Calculated properties

HSE06@PBE run on wurtzite CdSe, (10-10) facet, 7.6 Å film finished: ionization potential (IP) = 6.3 eV [lab value: CdSe (P63mc): ionisation energy 6.62 eV (photoemission)]
PBEsol run on AgTaO3 (space group R-3c), Mo substituting for Ta, 1 in 8 finished: cell length a = 5.467 Å, unit-cell parameter c = 13.78 Å, average distance from the impurity site to the 6 nearest atoms = 1.953 Å, volume change per atom = -0.527 %
r2SCAN run on rock-salt ScN (space group Fm-3m) finished: G_VRH = 167.4 GPa, Young's modulus (Voigt–Reuss–Hill average) = 397.5 GPa, c11 = 415.9 GPa, c12 = 109.6 GPa, c44 = 177.6 GPa, ν (Hill average) = 0.187
PBEsol run on GaAlNAs (space group P3m1, no. 156), neutral gallium vacancy defect (4-fold site), 32-atom cell, from the pure elements finished: energy of formation = -0.1 eV
PBE run on Cd5STe4 (space group R3m), (11-20) surface, 9.2 Å film finished: average nearest-neighbor distance = 2.731 Å, film thickness measured between the outermost atomic centers = 7.608 Å, shortest interatomic distance = 2.506 Å
B3LYP run on M'-YTaO4 (space group P2/c, no. 13), substitutional nitrogen on the oxygen site (4-fold site), 12.5% N finished: theoretical largest energy gap near the Fermi level = 2.276 eV, theoretical E_gap (HOMO-LUMO) = 1.973 eV, total spin magnetic moment of the cell = 1 μ_B, maximum local spin moment = 0.493 μ_B [lab value: YTaO4 (P2/c): optical gap 5.1 eV (at an unstated temperature, from absorption and luminescence, on a powder)]
PBE run on NiAl (space group P2_13, no. 198), (001) facet, 4.6 Å film finished: surface energy per unit area = 1.8 J m-2
LDA run on AuAg3 (space group P6_3/mmc, no. 194), (0001) facet, 11.8 Å film finished: vacuum work function = 5.1 eV
PBE run on Ti3VO8 (space group Pm, no. 6), neutral titanium vacancy defect (site 1 of 3), 24-atom cell (remark: doubtful) finished: maximum local spin moment = 0.628 μ_B
r2SCAN run on SnPtS2Se2 (space group P3m1, no. 156), substitutional niobium on the tin site, 1 in 4 (remark: doubtful: the moment doesn't fit the electron count, so bands are partly filled on this k-mesh) finished: theoretical E_gap (HOMO-LUMO) = 0.000 eV
PBEsol run on BaMn2P2 (space group I4/mmm, no. 139), substitutional arsenic on the phosphorus site, 1 in 10 finished: energy of substitution = 0.7 eV
HSE06@PBE run on ordered In0.5Ga0.5S (space group R3m, no. 160), isolated sheet, 1 layer (remark: doubtful) finished: ionization potential (IP) = 7.1 eV